C3Hf5N3Nb (P3m1) by DFT (PBEsol) => density of states N(E) averaged over approximately EF ± 0.4 eV 0.257 states/eV per atom
beta-GaSe (P63/mmc) by DFT-LDA => K0 36 GPa [observed: GaSe (P-6m2): bulk modulus 35.5 GPa (synchrotron X-ray diffraction in a diamond anvil cell)]
ordered Ba0.5Ca0.5HfO3 (P4/mmm), on the lattice of BaPbHf2O6 by HSE06@PBE => calculated band gap 5.4 eV
MoS2, two-dimensional crystal, +3% uniaxial strain along a shortest lattice vector, other dimensions held by HSE06 hybrid DFT => valence band maximum below the vacuum level 6.3 eV
half-Heusler HfNiSi, at 8 GPa by DFT (PBE) => lattice constant a 5.694 Å, density 9.547 g/cc, mean nearest-neighbour distance 2.465 Å, shortest Ni–neighbor distance in the first coordination shell 2.465 Å, longest Ni bond length in the first coordination shell 2.465 Å, ΔV/V0 -4.574 %
F2Fe2OS2Sr2 (I4/mmm), -1% uniaxial strain along [100] by DFT (PBE) => mean atomic volume 16 Å3/atom [observed: unstrained F2Fe2OS2Sr2 (I4/mmm): volume 16.32 Å³/atom (293 K, diffraction)]
O4SiTi (P-3m1), at 4 GPa by r2SCAN meta-GGA => mean atomic volume 20 Å3/atom
Ca3GeS (Imma) by DFT-LDA => calculated lowest direct bandgap 0.553 eV
Al6Cu2Ru (I4/mmm) by DFT (PBEsol) => E_f -0.2 eV/atom
HfSSe (P3m1), -1.5% biaxial strain in the (0001) plane by PBE0 => calculated lowest direct bandgap 2.902 eV
MoNbS4 (P-6m2) by PBE+D3(BJ) => mean atomic volume 18 Å3/atom
η-AuSn4 (Ccce), +1% biaxial strain in the (001) plane by r2SCAN meta-GGA => lattice constant a 6.557 Å, unit-cell parameter b 12.16 Å, cell length c 6.475 Å, density 8.644 g/cc, mean nearest-neighbour distance 2.901 Å, shortest Sn–neighbor distance in the first coordination shell 2.901 Å [observed: AuSn4 (Ccce): a = 6.547, b = 11.757, c = 6.496 Å (X-ray diffraction, on the paper's own axes); unstrained AuSn4 (η, PtSn4 type, Aea2): density 9.2 g/cm³]